AsNbO4 in P21, No. 4 / HISS / calculated largest E_g near the Fermi energy 4.721 eV / calculated gap between the highest occupied and lowest unoccupied levels 4.721 eV
MgZnS2 in P-4m2, No. 115, arsenic dopant on a sulfur site, 1 in 16 / hybrid DFT (HSE06) / calculated largest E_g near the Fermi energy 1.595 eV / calculated gap between the highest occupied and lowest unoccupied levels 1.375 eV / total spin moment per cell 1 μ_B / highest spin moment of any atom 0.394 μ_B
wurtz-stannite Cu2HgSiS4, chromium dopant on a silicon site, 1 in 4 / r²SCAN+rVV10 / calculated largest E_g near the Fermi energy 0.474 eV / calculated gap between the highest occupied and lowest unoccupied levels 0.474 eV
rh-indium sesquioxide, lithium dopant on an indium site, 1 in 12 / hybrid DFT (HSE06) / calculated largest E_g near the Fermi energy 1.001 eV / calculated gap between the highest occupied and lowest unoccupied levels 0.929 eV / total spin moment per cell 2 μ_B / highest spin moment of any atom 0.631 μ_B [lab value: undoped In2O3 (corundum type, R-3c): band gap = 3.0 eV (approximate)]
Ga5Al3P2As6 in Pm, No. 6, silicon dopant on a gallium site (site 5 of 5), 1 in 10 / r²SCAN+rVV10 / calculated largest E_g near the Fermi energy 0.965 eV / calculated gap between the highest occupied and lowest unoccupied levels 0.000 eV
Ga8PAs7 in Cmm2, No. 35 / CAM-B3LYP / calculated largest E_g near the Fermi energy 3.751 eV / calculated gap between the highest occupied and lowest unoccupied levels 3.751 eV
VPt3S4Se4, indium dopant on a platinum site (next to 3 S and 3 Se) in a sheet, 1 in 9 / hybrid DFT (HSE06) / calculated largest E_g near the Fermi energy 0.693 eV / calculated gap between the highest occupied and lowest unoccupied levels 0.693 eV / total spin moment per cell 2 μ_B / highest spin moment of any atom 1.179 μ_B
Rb2HgO2 in I4/mmm, No. 139, nitrogen dopant on an oxygen site, 1 in 18 / hybrid DFT (HSE06) (remark: doubtful) / calculated largest E_g near the Fermi energy 2.137 eV
Al6BAs7 in R3m / hybrid DFT (HSE06) / calculated largest E_g near the Fermi energy 1.073 eV / calculated gap between the highest occupied and lowest unoccupied levels 1.073 eV
cubic magnesium peroxide, silicon dopant on a magnesium site, 1 in 8 / RS-DDH / calculated largest E_g near the Fermi energy 5.543 eV / calculated gap between the highest occupied and lowest unoccupied levels 5.543 eV [lab value: MgO2 (Pa-3): optical gap = 4.41 eV (nanostructure, UV-Vis absorption)]
argutite (germanium oxide), fluorine dopant on an oxygen site, 12.5% F / DFT (r2SCAN) / calculated largest E_g near the Fermi energy 1.264 eV / calculated gap between the highest occupied and lowest unoccupied levels 0.000 eV [lab value: undoped GeO2 (rutile, P42/mnm): optical gap = 5.35 eV (direct-allowed transition)]
silver tetrabromomercurate in I-42m, No. 121, selenium dopant on a bromine site, 1 in 20 / hybrid DFT (HSE06) / calculated largest E_g near the Fermi energy 1.286 eV / calculated gap between the highest occupied and lowest unoccupied levels 1.067 eV / total spin moment per cell 1 μ_B / highest spin moment of any atom 0.448 μ_B
iron(III) phosphate in C2221, No. 20, manganese dopant on an iron site, 1 in 4 / hybrid DFT (HSE06) (remark: not the ground state) / calculated largest E_g near the Fermi energy 3.624 eV / calculated gap between the highest occupied and lowest unoccupied levels 3.624 eV / total spin moment per cell 19 μ_B / highest spin moment of any atom 4.050 μ_B
aluminium oxide in Pbcn, No. 60, tin dopant on an aluminum site, 1 in 16 / DFT (LDA) / calculated largest E_g near the Fermi energy 3.562 eV / calculated gap between the highest occupied and lowest unoccupied levels 0.000 eV [lab value: undoped Al2O3 (R-3c): band gap = 8.8 eV]
In2GaAlSb4 in Pm, No. 6 / hybrid DFT (HSE06) / calculated largest E_g near the Fermi energy 0.584 eV / calculated gap between the highest occupied and lowest unoccupied levels 0.584 eV
BeHgS2 in R3m / r²SCAN+SOC / calculated largest E_g near the Fermi energy 1.204 eV / calculated gap between the highest occupied and lowest unoccupied levels 1.204 eV